## C14H8ClNO2 in P2_12_12_1
r2SCAN+D3(BJ) results
cell volume per atom: 10.4 Å³/atom
expt.: volume 10.99 Å³/atom (294 K, diffraction)

## ZrSn3S7Te in P3m1
r2SCAN+rVV10 results
cell volume per atom: 24.2 Å³/atom

## bismuth ruthenium aluminum oxide Bi2RuAlO6 in R-3, +1.5% biaxial strain in the (0001) plane
MACE-MPA-0 (machine-learned potential) results
cell volume per atom: 12.3 Å³/atom

## CoPtCu3Al3 in P4mm
PBEsol results
cell volume per atom: 12.5 Å³/atom

## vacancy-ordered double perovskite cesium hexachlorotellurate(IV)
vdW-DF2 results
cell volume per atom: 33.9 Å³/atom
expt.: volume 31.65 Å³/atom (diffraction)

## Ag2CdSnSTe3 in P1
PET-OMat-S (machine-learned potential) results
cell volume per atom: 32.2 Å³/atom

## intermetallic Pd4Ag3Al in I4/mmm
HSE06 results
cell volume per atom: 15.7 Å³/atom

## CsKLaBiS4 in P2/m
mBEEF results
cell volume per atom: 30.7 Å³/atom

## La4Zn3 in R-3
HSE06 results
cell volume per atom: 28.1 Å³/atom

## Pb3MgSe4 in R-3m
PBEsol results
cell volume per atom: 26.4 Å³/atom

## PtPd7 in Cmmm, -1.5% uniaxial strain along [001]
r2SCAN results
cell volume per atom: 15.0 Å³/atom

## Cs2KWBrCl5 in I4mm
PBEsol results
cell volume per atom: 30.8 Å³/atom